How well do first-principles methods describe Ba3MgNb2O9 (P-3m1)?

Density
- lab: 6.211 g/cm³ (perovskite, theoretical density from lattice constants)
- lab: 6.236 g/cm³ (1:2 ordered hexagonal perovskite, theoretical density from lattice parameters)
- calculated, GGA-PBE: 6.06 g/cm³
- calculated, r2SCAN+rVV10: 6.25 g/cm³
- calculated, r2SCANh: 6.22 g/cm³
- calculated, r²SCAN: 6.18 g/cm³

Volume
- lab: 13.64 Å³/atom (diffraction)
- lab: 13.65 Å³/atom (diffraction)
- calculated, HSEsol: 13.27 Å³/atom
- calculated, revPBE+D3: 13.71 Å³/atom
- calculated, PET-OMat-S (machine-learned potential): 14.27 Å³/atom
- calculated, r2SCAN0: 13.49 Å³/atom
- calculated, r2SCAN+D4: 13.63 Å³/atom
- calculated, PBE0: 13.61 Å³/atom
- calculated, GGA-PBEsol: 13.52 Å³/atom
- calculated, revPBE: 14.31 Å³/atom
- calculated, HSE: 13.61 Å³/atom
- calculated, PBE+D3: 13.69 Å³/atom
- calculated, r²SCAN: 13.72 Å³/atom
- calculated, LDA: 13.1 Å³/atom
- calculated, BLYP: 14.47 Å³/atom
- calculated, GGA-PBE: 14 Å³/atom

Lattice constant a
- lab: 5.776 Å (perovskite, ceramic)
- calculated, LDA: 5.696 Å
- calculated, RPBE: 5.883 Å
- calculated, PBE+D3: 5.781 Å
- calculated, B3LYP: 5.83 Å
- calculated, PBE0: 5.769 Å
- calculated, HSE06+D3: 5.712 Å
- calculated, r²SCAN: 5.782 Å
- calculated, revPBE+D3: 5.785 Å
- calculated, r2SCAN0: 5.752 Å
- calculated, GGA-PBE: 5.824 Å
- calculated, BLYP: 5.889 Å
- calculated, GGA-PBEsol: 5.751 Å
- calculated, revPBE: 5.867 Å
- calculated, HSE: 5.77 Å